Within GGA-PBE, a (100)-oriented monoclinic SrCa5 surface (space group C2/m, monoclinic) (6.5 Å film) (remark: doubtful) is found to have an electronic density of states near the Fermi level (within about 0.2 eV) of 1.338 states/eV per atom. Within WC, B on the N site (site 2 of 2) in tetragonal Hf4CN3 (space group I4/mmm, tetragonal) (16.7% B) is found to have an electronic density of states near the Fermi level (within about 0.4 eV) of 0.228 states/eV per atom. Ag on the Ge site in rhombohedral CsGeBr3 (1 in 7) was studied in GGA-PBE, where its energy of substitution equals 1.2 eV. monoclinic PtCu5 (space group C2/m, monoclinic) was studied in MACE-MPA-0 (machine-learned potential), where its volume equals 13 A^3/atom. Within LDA, B on the C site in trigonal Hf3CN2 (space group P-3m1, trigonal) (1 in 4) is found to have a length of lattice vector a of 3.201 Å, a lattice parameter c of 7.809 Å, an average nearest-neighbor distance at the 6-coordinate dopant site of 2.271 Å and a relative change in volume per atom of 0.964 %. Within HSE06@PBE, a (110)-oriented CaC2-type BaO2 surface (13.3 Å film) (remark: doubtful: the cell, or its vacuum, may be too small for this result) is found to have a theoretical VBM–CBM gap of 3.8 eV. Within r²SCAN, the (001) surface of Sr2MnO4 (space group I4/mmm) (18.8 Å film) (remark: not the ground state) is found to have an EA of 3.7 eV. Within GGA-PBEsol, a (100) slab of AgCuIn4 (about 10 Å thick, with Al for the outermost In) is found to have an avg. NN distance r_NN of 2.643 Å, an out-of-plane distance between the outermost atoms of 7.610 Å and a nearest-neighbor distance between a substituted site and the rest of the film of 2.474 Å. Within PET-MAD-S 1.6+D3(BJ) (machine-learned potential), SnGeS4 (space group P2/m) (remark: without LO-TO splitting) is found to have a highest phonon wavenumber at q = 0 (without LO–TO splitting) of 379 cm⁻¹. Within LDA, monoclinic SbAsO5 (space group C2/c, monoclinic) (remark: doubtful: it includes the strain energy of another functional's geometry) is found to have an E_f of -1.6 eV/atom. a (11-20)-oriented rhombohedral TaTiSi2 surface (space group R-3m, rhombohedral) (7.1 Å film) was studied in GGA-PBEsol, where its avg. NN distance r_NN equals 2.491 Å, its slab thickness between the outermost nuclei equals 5.908 Å and its minimum interatomic distance equals 2.437 Å. In experiments on bulk SiO2 (quartz, P3121), the band gap is 9.0 eV (approximate). Within HSE, a (0001)-oriented alpha-quartz SiO2 surface (5.5 Å film) is found to have a theoretical VBM–CBM gap of 5.2 eV. Within HSE06@PBE, trigonal AlBNP (space group P3m1, trigonal) is found to have a theoretical VBM–CBM gap of 2.1 eV. When GaTe (C2/m) is measured, the ionisation energy is 4.95 eV. A 2D sheet of epsilon-GaTe (2 layers) was studied in HSE06@PBE, where its ionisation energy equals 5.2 eV. Within GGA-PBEsol, the (100) surface of Pb3Cd2Te5 (space group C2/m) (12.8 Å film) is found to have an EA of 4.2 eV. Measurements on GeO2 (P42/mnm) find a formation enthalpy of -580 kJ/mol (α, tetragonal). rutile GeO2 (space group P42/mnm) was studied in AM05 (remark: doubtful: it includes the strain energy of another functional's geometry), where its E_f equals -1.6 eV/atom. Sn on the Al site in D0c Pt3Al (1 in 8) was studied in PET-OMat-S (machine-learned potential), where its energy of substitution equals 1.4 eV. Within GGA-PBEsol, tetragonal Li2GaPTe (space group P4/mmm, tetragonal) is found to have an electronic density of states near the Fermi level (within about 0.2 eV) of 0.255 states/eV per atom. When Zn2V2O7 (C2/m) is measured, the volume is 12.71 Å³/atom (diffraction). β-Zn2V2O7 was studied in SevenNet-0 (machine-learned potential), where its volume equals 13 A^3/atom. In the lab, LaNi2P2 (I4/mmm) shows a = 4.01, c = 9.604 Å (295 K, X-ray diffraction). Within r²SCAN, tetragonal LaNi2P2 (space group I4/mmm, tetragonal) is found to have a length of lattice vector a of 3.991 Å and a lattice parameter c of 9.693 Å. Al2NP (space group R3m) (under -1.5% of biaxial strain in the (0001) plane (on the ordered crystal's own axes)) was studied in GGA-PBEsol, where its length of lattice vector a equals 3.394 Å and its lattice parameter c equals 17.59 Å. Ge substituting for In (site 2 of 6) in GaIn6P7 (space group R3m) (16.7% Ge) was studied in GGA-PBEsol, where its theoretical ε(lowest unoccupied) − ε(highest occupied) equals 0.000 eV. Within r²SCAN+D3(BJ), As substituting for Te (next to 4 Hg) in CdHg2Te3 (space group P3m1) (1 in 12) (remark: doubtful: it includes the strain energy of another functional's geometry) is found to have an energy of substitution of 1.0 eV. HfGeSi2O8 (space group C222) was studied in GGA-PBE, where its average electron effective mass equals 0.56 mₑ.